Simulation summary

According to revPBE+D3, BaGa<sub>2</sub>Si<sub>2</sub>O<sub>8</sub> [C2/c] has a mean atomic volume of 15.0 Å^3/atom. In the lab, it shows a volume of 14.71 Å³/atom (diffraction).
At the OFR2 level, OsAl2 [I4/mmm] shows a calculated smallest direct band-gap energy E<sub>g</sub>,dir of 1.28 eV.
According to DFT-PBE, CoSb<sub>3</sub> skutterudite has a bulk modulus K of 85 GPa. As measured, it has a bulk modulus of 84 GPa (skutterudite).
At the r2SCAN, under hydrostatic pressure level, chalcopyrite-type ZnGeP<sub>2</sub> shows a bulk modulus K of 84 GPa. Measurements on it find a bulk modulus of 79 GPa (energy-dispersive x-ray diffraction in a diamond anvil cell).
According to r2SCAN+D4, LaCuOS [P4/nmm] has an E<sub>f</sub> of -2.30 eV per atom.
According to r2SCAN0, delafossite CuInO<sub>2</sub> [R-3m] has a highest zone-centre mode frequency (LO/TO splitting included) of 747 1/cm.
According to DFT-PBEsol, farringtonite Mg<sub>3</sub>(PO<sub>4</sub>)<sub>2</sub> [P2<sub>1</sub>/c] has a mean atomic volume of 12.3 Å^3/atom. In the lab, it shows a volume of 12.24 Å³/atom (296 K, diffraction).
At the optB86b-vdW level, T′-Nd<sub>2</sub>CuO<sub>4</sub> shows a lattice parameter a of 3.953 Å and a c lattice constant of 12.223 Å. As measured, it has a = 3.949, c = 12.187 Å (293 K, diffraction).
According to DFT (LDA), Ti4Ni2O [Fd-3m] has a spin contribution to the Ti magnetic moment of 0.00 μ_B and a spin contribution to the Ni magnetic moment of 0.00 μ_B.
At the HSEsol level, Pb7Bi4Se13 [C2/m] shows an E<sub>f</sub> of -0.51 eV per atom.
At the DFT-PBEsol level, Cs<sub>2</sub>Hg<sub>6</sub>S<sub>7</sub> [P4<sub>2</sub>nm] shows an E<sub>f</sub> of -0.46 eV per atom.
According to revTPSS, CaGeO<sub>3</sub> perovskite [Pnma] has an E<sub>f</sub> of -2.33 eV per atom. Experimentally, CaGeO3 (P-1) has a formation enthalpy of -1280 kJ/mol (298 K, thermochemical tables).